Q: What does MACE-MPA-0 (machine-learned potential) give for P6Ta5 (P63/mcm) (+2.25% biaxial strain in the (10-10) plane, other dimensions held)?
A: The strain energy Es is 14.14 meV per atom and the avg. in-plane stress (+ = tension) is 5.861 GPa.

Task: estimate the PET-OMat-S (machine-learned potential) result for TiWN (P3m1).
Answer: atomic volume 12.3 Å3/atom

Q: What does rigid-ion Morse (force field) give for cubic O3SrZr (Pm-3m)?
A: The B0 is 182 GPa.
As measured, O3SrZr (Pnma) has a bulk modulus of 157 GPa (powder, quoted from McKnight et al. and Knight and Bull).

Task: estimate the r2SCAN result for Mg4O9V2 (P-3c1).
Answer: maximum atom-resolved spin moment 0.000 μB